Simulation summary

r2SCAN gives B₆N₅As in R32, rhombohedral a calculated minimum direct band gap of 2.110 eV. HSE06 gives PbSnSeTe in R3m, rhombohedral (-1.2% equibiaxial strain in (0001)) a calculated minimum direct band gap of 0.357 eV. SevenNet-0 (machine-learned potential) gives HfNiGe₂ in Pmn2₁, orthorhombic (-1.2% [001] uniaxial strain) an E_strain of 0.610 meV per atom and an axial stress under uniaxial loading (tensile positive) of -1.021 GPa. LDA predicts that a sheet of GeSe (+0.5% biaxial strain in its plane) (remark: doubtful) has an EA of 3.71 eV. vdW-DF2 predicts that NiO (nickel monoxide) in P4/nmm, tetragonal has a volume of 12.0 A^3/atom. When NiO (Fm-3m) is measured, the volume is 9.11 Å³/atom (diffraction). rev-vdW-DF2 predicts that GaPbTe in R-3m, rhombohedral (-0.5% equibiaxial strain in (0001)) has an a of 3.942 Å, a c-axis length of 42.81 Å, a ρ of 6.996 g/cm^3, a mean nearest-neighbor separation of 2.735 Å, a shortest center-to-vertex distance in the Ga coordination polyhedron of 2.665 Å and a longest Ga–neighbour distance in the first coordination sphere of 2.873 Å. PET-OMat-S (machine-learned potential) predicts that Ni₂HgSi in P4/mmm, tetragonal has a volume of 13.5 A^3/atom. r2SCAN gives HfTiO4 in Pc (-0.75% uniaxial strain along [001]) an a of 4.848 Å, a lattice parameter b of 5.330 Å, a c-axis length of 4.958 Å, a ρ of 7.553 g/cm^3, a mean nearest-neighbor separation of 1.920 Å and a shortest center-to-vertex distance in the Hf coordination polyhedron of 2.042 Å. In the lab, unstrained HfTiO4 (Pbcn) shows a density of 7.21 g/cm³. PBEsol gives FeMn in Pm-3m, cubic (at a pressure of 10 GPa) (remark: doubtful) a largest local magnetic moment (spin contribution) of 1.723 μ_B. PBEsol gives ilmenite CoMnO₃ a volume of 9.1 A^3/atom. HSE03 gives a nanosheet of GeSb₂Te₄ (GST124) a calculated minimum direct band gap of 0.972 eV. SevenNet-l3i5 (machine-learned potential) predicts that PbLa₂SnO₆ in R3, rhombohedral has a bulk modulus of 93 GPa. PBE predicts that CoNiSi in Pnma, orthorhombic has an a of 5.001 Å, a lattice parameter b of 3.675 Å and a c-axis length of 7.052 Å. As measured, CoNiSi (Pnma) has a = 4.964 Å (powder, Guinier X-ray diffraction, on the paper's own axes). r2SCAN gives a nanosheet of ordered ZrTa₀.₅Nb₀.₅S₂Se₂ a calculated band-gap energy of 0.00 eV. r2SCAN+D3(BJ) gives GeC in P63/mmc a ρ of 6.793 g/cm^3, a mean nearest-neighbor separation of 2.180 Å, an a of 3.043 Å, a c-axis length of 5.162 Å and a shortest Ge–X distance (X any atom) of 2.180 Å. PBEsol gives Mg₄TlSb in R-3m, rhombohedral a ρ of 4.543 g/cm^3, a mean nearest-neighbor separation of 2.847 Å, an a of 4.771 Å, a c-axis length of 23.55 Å and a ⟨d⟩ from the Tl site to its 8 NNs of 2.852 Å. PBE+D3(BJ) gives PbSnP₂ in R3m, rhombohedral a volume of 30.5 A^3/atom. EAM (force field) predicts that FePtPdNi in Pmmm, orthorhombic (+1.5% (010) biaxial strain, out-of-plane dimension fixed) has an E_strain of 7.143 meV per atom and a ⟨σ∥⟩ (tension positive) of 5.733 GPa. PBE predicts that ordered CdS₀.₅Te₀.₅ in P-4m2, tetragonal (+1% equibiaxial strain in (110)) has an a of 4.438 Å, a c-axis length of 6.315 Å, a ρ of 5.134 g/cm^3, a mean nearest-neighbor separation of 2.675 Å, a shortest center-to-vertex distance in the S coordination polyhedron of 2.623 Å and a longest S–neighbour distance in the first coordination sphere of 2.623 Å. LDA predicts that ordered Sn₀.₂₅Ge₀.₂₅Si₀.₅O₂ in P1, triclinic (+0.5% equibiaxial strain in (001)) has a volume of 13.8 A^3/atom. PBE predicts that CaCdGeSe₃ in P-6, hexagonal has an elastic stiffness coefficient c33 of 86.42 GPa, an elastic stiffness coefficient c44 of 4.51 GPa, an isotropic Poisson ratio (VRH) of 0.393, a longitudinal sound velocity vl (polycrystalline) of 3.430 km/s, a speed of sound (shear waves, polycrystal) of 1.440 km/s and a ΘD (elastic) of 160.1 K. PBEsol predicts that anti-CdI2-type disilver fluoride has a volume of 14.3 A^3/atom. Experiment gives it a volume of 14.56 Å³/atom (diffraction). rev-vdW-DF2 predicts that WReS₄ in P-6m2, hexagonal has a volume of 17.8 A^3/atom. WC gives ordered Ge₀.₅Si₀.₅O₂ in Cmmm, orthorhombic a volume of 8.7 A^3/atom.